## F3MgTl in Pm-3m
M06-SX results
computed direct band gap: 5.604 eV

## CuC2NH2Br in P-1, -1.2% biaxial strain in the (010) plane
DSH+SOC results
computed direct band gap: 3.843 eV

## beta-mercury sulfide in F-43m
HSEsol results
computed direct band gap: 0.339 eV
experimental value: HgS (F-43m): optical gap 0.54 eV (film, absorption edge from transmission and reflection)

## YAlO3 in R-3c, +2.4% biaxial strain in the (0001) plane
HSE06 results
computed direct band gap: 6.461 eV
ΔE vs. the undeformed cell: 17.62 meV per atom
mean biaxial stress (tension positive): 11.64 GPa

## RbAgAu2Se2 in C2/m, on the lattice of CsAgAu2Se2
HSE06 results
computed direct band gap: 2.727 eV

## AlAs3Ga2 in C2221
r²SCAN+D4+SOC results
computed direct band gap: 1.370 eV

## Al2Ga4InP7 in R3m
HSE06 results
computed direct band gap: 2.199 eV

## cubic strontium chloride, -1.6% uniaxial strain along [110]
SG4 results
computed direct band gap: 5.496 eV
experimental value: unstrained SrCl2 (Fm-3m): band gap 7.5 eV (Cl K and L2)